DFT results

Compound	Space group	Case	experiment	Functional	Remark	Result
tetragonal RhMo2Nb2Ta	I4mm	-	-	HSE06	-	volume 16.3 Å³ per atom
Ba2Pt2SnSbGe4	Amm2	-	-	mTASK	-	density of states within about 0.2 eV of the Fermi level 0.312 states/eV per atom
hcp Fe	P63/mmc	+2.25% shear strain between [0001] and [1-100]	unstrained Fe (Im-3m): band gap 0 eV (a metal, no gap)	vdW-DF-cx	-	computed band gap 0.00 eV
Mg4NbO5	I4/m	-	-	PBEsol	-	bulk modulus 163 GPa
rhombohedral Mg2SrAs2O8	R-3	-	-	PBEsol	-	volume 12.1 Å³ per atom
InGaSSe	P63mc	+0.75% shear strain between [1-100] and [0001]	-	HSE06+D3	without LO-TO splitting	highest zone-center phonon 317 cm⁻¹
monoclinic TeSe2	C2	-0.75% biaxial strain in the (010) plane	-	HSE06+D3(BJ)	-	computed smallest direct gap 1.326 eV
trigonal RhAgTl2H6	P-3m1	-	-	LAK	-	hole mass (harmonic mean over directions) 1.266 m_e
rhombohedral Si3Te4	R-3m	-	-	rVV10	-	formation energy 0.14 eV per atom
tetragonal Al8NP7	P-4m2	-	-	revTPSS	-	computed band gap 0.88 eV
orthorhombic MgCdSeTe	I2_12_12_1	-	-	TASK	-	computed band gap 2.90 eV
monoclinic ordered Ba0.5Ca0.5N2	C2	-1% biaxial strain in the (001) plane	-	MS-PBEl	-	computed band gap 0.00 eV
rhombohedral AuSr2O2Br	R-3m	-	-	r2SCAN	without LO-TO splitting	highest zone-center phonon 595 cm⁻¹
hexagonal Ti4C2GeZn	P-6m2	on the lattice of Ti4C2GeSn	-	PBEsol	-	resistivity from phonons at 300 K (in the basal plane) 18.40 μΩ cm; resistivity from phonons at 300 K (along c) 146.5 μΩ cm; electron-phonon coupling constant λ 0.342; electrons' mean free path at 300 K 7.811 nm
rhombohedral YRbSe2	R-3m	-	-	TASK	-	computed smallest direct gap 4.027 eV
trigonal Zn4Ca2S5Se	P3m1	-	-	PBEsol	-	formation energy -1.08 eV per atom
tetragonal ordered PdIn0.5Al0.5	P4/mmm	-	-	PBEsol	-	elastic Debye temperature 295.9 K
cubic GaIrHfMg	F-43m	-	-	LDA	-	bulk modulus 171 GPa
trigonal Th2NAsO	P3m1	+1.5% biaxial strain in the (0001) plane, other dimensions held	-	r2SCAN+D3(BJ)-ATM	-	lowest optical phonon at the zone centre (negative if imaginary) 87.55 cm⁻¹; mean electronic relative permittivity 8.543; long-wavelength refractive index (mean over directions) 2.923
orthorhombic Hg3CdSe2Te2	Cmm2	-	-	PET-OMat-S (machine-learned potential)	-	lowest optical phonon at the zone centre (negative if imaginary) 11.42 cm⁻¹
SnSSe	I41md	-	-	BLYP	-	volume 28.5 Å³ per atom
SrZn3Ga	I4mm	-	-	LDA	doubtful: it includes the strain energy of another functional's geometry	formation energy -0.29 eV per atom
CdHgZn3S3Te2	Cm	-	-	mBEEF	doubtful: it includes the strain energy of another functional's geometry	formation energy -0.57 eV per atom
rhombohedral NiCo3ScMg	R3m	-	-	r2SCAN	-	volume 13.3 Å³ per atom
monoclinic AsS2	C2	-	-	SCAN+rVV10	-	computed band gap 1.87 eV
Cu2Sb-type manganese aluminum germanide	P4/nmm	+1% uniaxial strain along [001]	unstrained MnAlGe (Cu2Sb type, P4/nmm): saturation moment per atom 0.567 μB (spontaneous moment)	AM05	-	magnetic moment 0.72 μB per atom
cubic Pb5Sn3Rh4	P-43m	-1.2% uniaxial strain along [110]	-	rMS-RPBEl	-	volume 23.1 Å³ per atom
rhombohedral VB2 (vanadium diboride)	R-3m	-1.6% uniaxial strain along [0001]	-	PBEsol	-	lowest optical phonon at the zone centre (negative if imaginary) 298.7 cm⁻¹
cubic ordered Al0.25In0.75Se	Pm-3m	on the lattice of AlIn3Te4	-	PET-OMat-S (machine-learned potential)	-	lowest optical phonon at the zone centre (negative if imaginary) -133.5 cm⁻¹
SrPd2SiSb	I4mm	-	-	HSE12	-	elastic constant C33 136.9 GPa; elastic constant C44 38.52 GPa; Poisson's ratio (Hill average) 0.322; longitudinal speed of sound in a polycrystal 4.357 km/s; transverse speed of sound in a polycrystal 2.234 km/s; elastic Debye temperature 271.0 K
cubic Ni5Ta	F-43m	-1.2% uniaxial strain along [111]	-	r2SCAN	-	lattice constant a 6.506 Å; density 11.44 g/cm³; mean distance to the nearest neighbour 2.412 Å; shortest distance from Ta to its first shell of neighbours 2.687 Å; longest distance from Ta to its first shell of neighbours 2.829 Å; mean transverse strain 0.346 %
monoclinic Zn2Be2SeS3	C2	-	-	HSE06	-	computed smallest direct gap 3.868 eV; hole mass (harmonic mean over directions) 0.420 m_e